Computed values

HfTiSnS₆ (R3) by rVV10 => lowest optical phonon at the zone centre (negative if imaginary) 47.33 cm⁻¹
BaMgNa2V2O8 (P-3) by r²SCAN+D3(BJ)-ATM => energy of formation -2.81 eV/atom
HfRh2Co (P4/mmm) by HSE12 => calculated band gap 0.00 eV
BaGa₂H₆ (R3m) by HSE06+D3(BJ) => lowest optical phonon at the zone centre (negative if imaginary) -312.0 cm⁻¹
Mo3Al (Cmcm), on the lattice of Ta3Al by OFR2 (remark: doubtful: a control may not isolate what it is meant to, or may not be quite as described) => density of states within about 0.2 eV of the Fermi level 0.603 states/eV per atom
Mg2SeTe (P4/mmm) by GGA-PBEsol => mean electron mass 0.23 m_e
SbNS₂Cl₆ (Immm), at 1.5 GPa by PET-OMat-S+D3(BJ) (machine-learned potential) => volume 23.4 Å³/atom; vs lab value: SbNS2Cl6 (Immm) at ambient pressure: volume 26.22 Å³/atom (diffraction)
KAlC₂O₆ (R-3) by r²SCAN-L (remark: doubtful) => hole mass (harmonic mean over directions) 4.263 m_e